Measurements on unstrained CdS (P63mc) find a thermal conductivity of 16 W/(m K) (300 K). Measurements on unstrained CdS (greenockite, P63mc) find a thermal conductivity of 14 W/(m K) (in the basal plane) and a thermal conductivity of 16 W/(m K) (along c).
Q: What does PBEsol give for greenockite (CdS) (+1% uniaxial deformation along [11-20])?
A: The lowest zone-centre optic mode frequency (negative when imaginary) is 43.49 1/cm, the κ_l,avg (300 K) is 13.94 W/m-K, the κ_L perpendicular to c at 300 K is 13.85 W/m-K, the lattice contribution to the c-axis thermal conductivity at 300 K is 14.11 W/m-K and the average lattice thermal conductivity of the isotopically pure crystal at 300 K is 14.67 W/m-K.

Task: estimate the PBEsol result for NiPd2Zn (Fm-3m, No. 225).
Answer: lowest zone-centre optic mode frequency (negative when imaginary) 156.5 1/cm